Simulation summary

Within PBE+D3(BJ), a two-dimensional (2D) nanosheet of monoclinic ordered W₀.₂₅Mo₀.₇₅Se₀.₂₅Te₁.₇₅ (Pm, No. 6) (1-layer) is found to have a work function of 4.38 eV. The (110) surface of orthorhombic LaSO (Cmce, No. 64) (slab thickness = 10.7 Å) was studied in HSE06@PBE, where its valence band maximum below the vacuum level equals 4.06 eV. Within WC, AlInSb2 (P-4m2) (remark: doubtful: it includes the strain energy of another functional's geometry) is found to have an enthalpy of mixing ΔH_mix from the F-43m end members AlSb and InSb of 8.940 meV atom⁻¹. The (11-20) surface of BaPtSb (P-6m2) (6.9 Å film) was studied in PBE, where its work function equals 3.37 eV. Within PBEsol, a neutral O vacancy defect (next to 2 Nb) in tetragonal Ba₂TiNbO₆ (P4/mmm, No. 123) (30-atom supercell) is found to have an avg. 1NN radial relaxation around the defect (+ outward, − inward) of 0.039 Å and a maximum displacement of a host atom from its unrelaxed position of 0.047 Å. The (110) surface of tetragonal Hf₄NbC₅ (I4/mmm, No. 139) (slab thickness = 4.6 Å) was studied in PBEsol, where its surface energy γ equals 2.06 J/m². Within AM05, Ti replacing vanadium in tetragonal LuVS₄ (I4₁/amd, No. 141) (1 of 6 replaced) (remark: doubtful: it includes the strain energy of another functional's geometry) is found to have a substitutional energy of -0.35 eV. rhombohedral ordered In₂Si₁.₅Ge₀.₅O₇ (R-3m, No. 166) was studied in SevenNet-0+D3(BJ) (machine-learned potential) (remark: doubtful: the cell and its end members may not have kept one structure), where its enthalpy of mixing ΔH_mix from the Fd-3m end members In₂Ge₂O₇ and In₂Si₂O₇ equals -1.650 meV atom⁻¹. Within r²SCAN, orthorhombic ordered Hf₀.₂₅Zr₀.₂₅Ti₀.₅O₂ (Pmmm, No. 47) is found to have an average volume per atom of 11.6 Å³/atom. Within PBEsol, the (100) surface of monoclinic ordered Hf₀.₅Ti₀.₅O₂ (C2/m, No. 12) (slab thickness = 10.0 Å) is found to have an EA of 4.01 eV. Within r²SCAN, the (010) surface of orthorhombic ordered Mo₀.₇₅W₀.₂₅Si₂ (Immm, No. 71) (slab thickness = 7.9 Å) is found to have a work function of 4.57 eV. Within PBEsol, tetragonal ordered CoNiAl₀.₅In₁.₅ (I4mm, No. 107) is found to have a ΔE_f of -0.12 eV atom⁻¹. monoclinic InGaAl₄N₆ (Pm, No. 6) was studied in LDA (remark: doubtful: it includes the strain energy of another functional's geometry), where its ΔE_f equals -1.29 eV atom⁻¹. The (11-20) surface of rhombohedral BaPtZnGa (R3m, No. 160) (slab thickness = 8.8 Å) was studied in r²SCAN, where its DOS near E_F (about ±0.2 eV) equals 0.610 states/eV per atom. A two-dimensional (2D) nanosheet of monoclinic ordered Sb₂S₀.₅SeTe₁.₅ (Cm, No. 8) (1-layer) was studied in PBE+D3, where its ΔE_f equals -0.14 eV atom⁻¹. Within PBE, Sb replacing Te in trigonal ordered Cd₀.₅Zn₀.₅S₀.₇₅Te₀.₂₅ (P3m1, No. 156) (1 of 4 replaced) is found to have a lattice parameter a of 4.085 Å, a lattice parameter c of 13.92 Å, an average nearest-neighbor distance at the 4-coordinate dopant site of 2.708 Å and a per-atom volume change ΔV/V_0 of -0.695 %. Within PET-OMAD-S (machine-learned potential), hexagonal Hf₃As₂S₃ (P-62m, No. 189) is found to have a ΔE_f of -1.16 eV atom⁻¹. Neutral antisite Se on the S sublattice in rhombohedral SnZnSSe (R3m, No. 160) (28-atom supercell) was studied in rev-vdW-DF2, where its avg. 1NN radial relaxation around the defect (+ outward, − inward) equals 0.075 Å and its maximum displacement of a host atom from its unrelaxed position equals 0.088 Å. Within PBEsol, Ga replacing Si (site 3 of 3) in orthorhombic Ti₃MoSi₃Ge (Pmm2, No. 25) (with 16.7% gallium and -2.4% equibiaxial strain parallel to (001) in the ordered crystal's frame) is found to have a lattice parameter a of 3.415 Å, a cell length b of 4.316 Å, a lattice parameter c of 7.802 Å, an average nearest-neighbor distance at the 12-coordinate dopant site of 2.754 Å and a per-atom volume change ΔV/V_0 of 1.002 %. A neutral Cu vacancy defect in delafossite CuRhO₂ (R-3m, No. 166) (biaxial ε_∥ = +3% on (0001), 28 atoms/cell) was studied in PBEsol (remark: doubtful: the moment doesn't fit the electron count, so bands are partly filled on this k-mesh), where its calculated largest E_g near the Fermi energy equals 0.570 eV and its calculated energy gap between occupied and unoccupied states equals 0.000 eV. As measured, CuRhO2 (R-3m) has an optical gap of 1.9 eV (roughly, at an unstated temperature, by diffuse reflectance, on a powder). Within r²SCAN, a neutral Ta vacancy defect in rhombohedral ordered Ta₀.₅Nb₀.₅C (R-3m, No. 166) (28-atom supercell) is found to have a DOS near E_F (about ±0.4 eV) of 0.270 states/eV per atom. The (110) surface of orthorhombic FeCo₂Pt (Pmmm, No. 47) (slab thickness = 6.3 Å) was studied in PBEsol, where its work function equals 5.19 eV. monoclinic Ge₆SiC₃ (Cm, No. 8) was studied in LDA, where its average volume per atom equals 15.0 Å³/atom. A two-dimensional (2D) nanosheet of ordered Hf₀.₇₅Zr₀.₂₅SnTe₄ was studied in PBEsol, where its work function equals 5.20 eV.